Computed values

| Crystal | Symmetry | Case | Method | Remark | Result |
|---|---|---|---|---|---|
| Y2IrGe2 | #12 | - | r²SCAN | - | density 8.26 g/cm³; energy above competing phases -8 meV/atom; cohesive energy 5.64 eV/atom; states at Fermi level 0.40 per eV per atom |
| Tb2FeSe4 | Pnma | - | r²SCAN | - | volume 27.5 Å³ per atom |
| MgBe4Se2S3 | #44 | - | HSE | - | complexity factor of the holes in HSE06 3.4; hole mass in HSE06, in the lightest direction 0.22 mₑ; least vertical distance from the holes' band to the next, near its edge, in HSE06 0.27 eV; assured complexity factor of the holes in HSE06 3.4; assured density-of-states mass of the holes in HSE06 1.16 mₑ |
| PbLaS | Pmmn | - | r2SCAN+rVV10 | - | bulk modulus 62 GPa |
| HfTcSi2 | Pbam | - | r²SCAN | - | shear modulus 104 GPa; Young's modulus 264 GPa |
| YPt | #194 | - | BEEF-vdW | - | calculated band gap 0.00 eV |
| Pr2SiO4Te | Pbcm | - | HSE | 4f levels left out | calculated band gap 2.88 eV |
| Ta3InC2S2 | #194 | - | r²SCAN | - | formation energy -0.83 eV per atom |
| half-Heusler MgNiSb | - | - | HSEsol | - | volume 17.7 Å³ per atom |
| ZrPt5Al | #123 | - | r²SCAN | - | volume 16.2 Å³ per atom |
| Ca2Gd4Al7Si3O23N | C2 | - | a calculation of Ce³⁺'s light (PBEsol ΔSCF and a learned potential's force constants) | - | width of each of Ce³⁺'s two emission bands at 300 K 241 meV |
| Sc2Zr7O2N8 | #166 | (0001) surface plane | r²SCAN | - | surface energy 0.27 J/m² |
| Y2Ni2O7 | #2 | - | HSE | - | calculated least direct gap 0.88 eV |
| CuHgBeAlTe4 | Pc | - | r²SCAN | - | magnetic moment 0.00 μB per atom |
| TaN2H | #160 | - | r2SCAN+rVV10 | - | shear modulus 43 GPa; Young's modulus 113 GPa |
| SrPt3O6 | #65 | (021) surface plane | r²SCAN | - | work function 4.79 eV |